Computed values

r²SCAN predicts that wurtzite cadmium monoxide (P6_3mc, No. 186) (remark: without LO-TO splitting) has a highest zone-center phonon frequency of 437 cm-1. In experiments on CdO (rocksalt, Fm-3m), the highest zone-centre phonon is 262 cm⁻¹ (infrared measurements).
rSCAN predicts that antiperovskite Ca3SnO (remark: doubtful: the gap is so narrow that the bands may be crossed or inverted) has a calculated band gap of 0.08 eV.
PBEsol predicts that tetragonal Ba2AgCuTe2F2 (P-4m2, No. 115) has a hole mass (harmonic mean over directions) of 0.469 m_e.
PET-OMAD-S (machine-learned potential) gives tetragonal VTa2B2 (P4/mbm, No. 127) a bulk modulus of 251 GPa.
PBEsol predicts that orthorhombic Ca3Hf2ZrO9 (Cmmm, No. 65) (remark: without LO-TO splitting) has a highest zone-center phonon frequency of 848 cm-1.
AM05 gives tetragonal ordered Hf0.5Zr0.5N (I4_1/amd, No. 141) a volume of 11.6 Å³/atom.
PBEsol gives trigonal Ga2AlSb3 (P31m, No. 157) (remark: without LO-TO splitting) a highest zone-center phonon frequency of 310 cm-1.
HSE06 gives orthorhombic MgCu2SiSe4 (Pmn2_1, No. 31) (-2.4% [010] uniaxial strain) a calculated smallest direct gap of 2.151 eV.
r²SCAN predicts that trigonal ZrCo2P2 (P-3m1, No. 164) (+3% strain along the [11-20] axis, no transverse cell relaxation) (remark: without LO-TO splitting) has a highest zone-center phonon frequency of 390 cm-1.
HISS predicts that orthorhombic Hf2ZrPb3 (Cmmm, No. 65) has a density of states within about 0.2 eV of the Fermi level of 0.281 states/eV per atom.
r²SCAN+SOC gives tetragonal ZrIr2Zn (P4/mmm, No. 123) ((110)-plane biaxial strain: +1.5%) a volume of 15.8 Å³/atom.
PBEsol gives trigonal Zr6C2B (P-31m, No. 162) (same cell size and shape as Zr6C2N) a density of states within about 0.2 eV of the Fermi level of 0.827 states/eV per atom.
AM05 gives monoclinic W7Ru (C2/m, No. 12) a calculated band gap of 0.00 eV.
rVV10 gives orthorhombic InAl3P2SbAs (Amm2, No. 38) (pressure: 6 GPa) a calculated band gap of 0.00 eV.
rVV10 predicts that alpha-CF4 (C2/c) (at 1 GPa) (remark: without LO-TO splitting) has a highest zone-center phonon frequency of 1214 cm-1.
Stillinger-Weber (force field) predicts that CdHg4Te5 (I-4m2) has a lowest optical phonon at the zone centre (negative if imaginary) of 30.51 cm⁻¹.
LDA predicts that monoclinic Y3ScS6 (Cm, No. 8) (remark: doubtful: it includes the strain energy of another functional's geometry) has a formation energy of -2.09 eV/atom.
SevenNet-0 (machine-learned potential) predicts that cubic NiGe2 (nickel digermanide) (Fm-3m, No. 225) has a volume of 15.8 Å³/atom.
r²SCAN+D3(BJ) gives 1T-titanium disulphide (under +2.4% shear between [1-100] and [11-20]) a mean distance to the nearest neighbour of 2.405 Å, a shortest distance from S to its first shell of neighbours of 2.405 Å and a longest distance from S to its first shell of neighbours of 2.427 Å.
optB86b-vdW predicts that Mg2PtO4 (Pbam) has a calculated band gap of 1.75 eV.
LDA predicts that Cu2SbPS8 (C2) has a hole mass (harmonic mean over directions) of 0.936 m_e and an energy of mixing from CuPS4 and CuSbS4 in the P-1 structure of -0.445 meV/atom.
LDA gives tetragonal ordered Ta2.5Nb0.5C2 (P4/m, No. 83) a density of states within about 0.2 eV of the Fermi level of 0.426 states/eV per atom.
PET-OMat-S (machine-learned potential) gives AlBP2 (Pmn21) (+2.25% uniaxial strain along [100], other dimensions held) an energy relative to the unstrained cell of 4.891 meV/atom and a uniaxial stress, positive in tension of 4.313 GPa.
r²SCAN+rVV10 predicts that rhombohedral Tl2SrPbBr6 (R3, No. 146) has a formation energy of -1.56 eV/atom.
r²SCAN+rVV10+SOC predicts that Ca2CuInS4 (I-42m) has a calculated band gap of 1.17 eV.
PBEsol gives monoclinic Mo2WRu3Ni6 (C2/m, No. 12) a bulk modulus of 284 GPa.
PBEsol gives trigonal Hg3Zn5S5Se3 (P3m1, No. 156) (+2.4% biaxial strain parallel to (0001), zero out-of-plane strain) a lowest optical phonon at the zone centre (negative if imaginary) of 16.90 cm⁻¹.
PBEsol predicts that Pb2Sn2HgS5 (Cm) has a bulk modulus of 46 GPa.
PBEsol predicts that trigonal C4VMo7 (P3m1, No. 156) has a bulk modulus of 284 GPa.
HISS gives cubic magnesium dioxide ((001)-plane biaxial strain: -1.5%) a volume of 9.1 Å³/atom.
MS2 predicts that orthorhombic Sc3GaO (Pmmm, No. 47) has a formation energy of -1.50 eV/atom.
PBEsol predicts that BaEu3Zn2 (P4mm) has a volume of 31.3 Å³/atom.